First-principles data

At the HSE12s level, a (11-20) slab of CrZrCN in R3m (4.7 Å film) (remark: not the ground state; doubtful: the cells may be in different spin or electronic states, so their differences needn't come from the stated change) shows a net magnetization of 0.40 Bohr magnetons per atom.
According to SevenNet-l3i5 (machine-learned potential), an As_S center in ordered MgS0.25Te0.75 in Pmn2_1 (1 in 4) has an energy of substitution of 2.06 eV.
According to rSCAN, a Sb_Te center (site 3 of 4) in CdHg5S2Te4 in P3m1 (1 in 12) has a computed HOMO-LUMO gap of 0.000 eV.
At the DFT (PBEsol) level, CaNi2Ga2 in I4/mmm shows a near-Fermi-level density of states (DOS, window half-width ≈ 0.2 eV) of 0.605 states/eV per atom, a G_Hill of 28.88 GPa, a Young's modulus (Voigt–Reuss–Hill average) of 78.83 GPa, a C11 of 138.2 GPa, a C12 of 58.55 GPa and a C13 of 89.02 GPa.
At the DFT-LDA level, Ti3Pt2Ga in P4/mmm shows a near-Fermi-level density of states (DOS, window half-width ≈ 0.4 eV) of 0.947 states/eV per atom.
According to r2SCAN+SOC, a (110) slab of Mg4AgGa5 in P4/mmm (8.4 Å film) (remark: doubtful: it includes the strain energy of another functional's geometry) has a surface energy of 0.74 J m⁻².
According to DFT-LDA, a (001) slab of HfNi2Te3 in C2/m (21.3 Å film) (remark: doubtful: it includes the strain energy of another functional's geometry) has a surface energy of 0.61 J m⁻².
According to HSE06+SOC, a Ti_Al center in ordered In0.8Al0.2Sb in I-4 (1 in 4) has a total spin magnetic moment of the cell of 1.004 Bohr magnetons.
According to DFT (PBEsol), the (10-10) surface of Mn5Si in P-62m (7.3 Å film) (remark: doubtful) has a surface energy of 3.05 J m⁻².
According to PET-MAD-S 1.6 (machine-learned potential), TiRu5Si4 in P4/mmm has an enthalpy of formation of -0.71 eV per atom.
According to HSE06 hybrid DFT, a Bi_Ga center in SC16 GaAs (1 in 16) has a computed largest Eg near the Fermi energy of 0.475 eV and a computed HOMO-LUMO gap of 0.475 eV. In experiments on GaAs (phase not stated), the band gap is 1.43 eV (low-temperature grown).
At the HSE06 hybrid DFT level, Hf2V3Rh in R-3m shows a near-Fermi-level density of states (DOS, window half-width ≈ 0.4 eV) of 0.475 states/eV per atom.
According to HSE06 hybrid DFT, Cu2HfSe3 in C2/m has an atomic volume of 21.3 Å3/atom.
At the HSE06 hybrid DFT level, TaTi5Fe2 in P-4m2 shows an enthalpy of formation of 0.40 eV per atom.
According to r2SCAN meta-GGA, Ge substituting for Bi in Ba5Bi2P in P-1 (1 in 8) has a near-Fermi-level density of states (DOS, window half-width ≈ 0.4 eV) of 0.531 states/eV per atom.
According to MACE-MPA-0 (machine-learned potential), a neutral C_i center in Fe3C in P6_322 (24-atom cell, C-rich) (remark: doubtful: the cell's symmetry or starting geometry may have kept it from a lower structure) has a formation energy of 1.63 eV.
At the PBEsol+SOC level, a Sm_Y center in YScGa in P4/nmm (1 in 8) (remark: doubtful: the cells may be in different spin or electronic states, so their differences needn't come from the stated change) shows a near-Fermi-level density of states (DOS, window half-width ≈ 0.4 eV) of 1.368 states/eV per atom and a total spin magnetic moment of the cell of 12.9 Bohr magnetons.
According to HISS+SOC, a (001) slab of KAl2NbO6 in C2/c (11.3 Å film) has a computed energy gap of 4.61 eV.
According to r2SCAN-L, a neutral v_Pt center (7-fold site) in Nb4Pt5Ge5 in C2 (28-atom cell, from the pure elements) (remark: doubtful: it includes the strain energy of another functional's geometry) has a formation energy of 2.13 eV.
According to HSE03, Ba3Al5 in P6_3/mmc has a near-Fermi-level density of states (DOS, window half-width ≈ 0.4 eV) of 0.394 states/eV per atom.
According to DFT-LDA, the (100) surface of Ca2Al3 in Fdd2 (7.6 Å film) has a work function of 3.24 eV.
At the r2SCAN-L level, a (10-10) slab of Mg3Y3CuZn2 in P-62m (19.2 Å film) shows a near-Fermi-level density of states (DOS, window half-width ≈ 0.2 eV) of 0.976 states/eV per atom.
At the GAM level, an ultrathin sheet of Hf2ZrSn2S10 in Cm (1 layer) (remark: doubtful: it includes the strain energy of another functional's geometry) shows an enthalpy of formation of -0.73 eV per atom.
At the r2SCAN meta-GGA level, YPd4Sb2 in P4_2/mnm shows a lattice parameter a of 7.881 Å, a lattice constant c of 4.326 Å, a ρ of 9.369 g/cm3, an average nearest-neighbour interatomic distance of 2.737 Å and a smallest interatomic separation of 2.668 Å.
At the DFT (PBEsol) level, a (110) slab of LaPdGa4 in Cmcm (8.3 Å film) shows a work function of 3.53 eV.
At the DFT (PBEsol) level, a neutral Si-on-Sn antisite (site 4 of 6) in Sn6GeSi3 in P1 (30-atom cell) shows an average nearest-neighbor outward relaxation at the defect site of -0.174 Å and a displacement d_max of the most displaced host atom of 0.208 Å.
According to r2SCAN meta-GGA, a (001) slab of theta-Al2O3 (10.9 Å film) has a computed direct gap Eg,dir of 3.580 eV. Experiment gives bulk Al2O3 (R-3c) a band gap of 8.8 eV.
At the DFT (PBEsol) level, PtSe in P4_2/m shows a computed HOMO-LUMO gap of 0.075 eV.
At the HSE06 hybrid DFT level, the (0001) surface of hexagonal LaBr3 in P63/m (20.0 Å film) shows a surface energy of 0.27 J m⁻².
According to LAK, a (101) slab of AgBiF4 in P4/mmm (13.0 Å film) has an ionisation energy of 6.66 eV.
At the r2SCAN meta-GGA level, vanadium replacing Zn (site 1 of 2) in MgCdZn2Te4 in I-4 (1 in 8) shows a lattice parameter a of 6.360 Å, a lattice constant c of 12.51 Å, an avg. dopant–NN distance (4 neighbors) of 2.719 Å and a relative change in volume per atom of 0.649 %.
According to r2SCAN meta-GGA, a neutral Co_Hf center in YHfCo4 in F-43m (24-atom cell, from the pure elements) has a formation energy of 0.63 eV.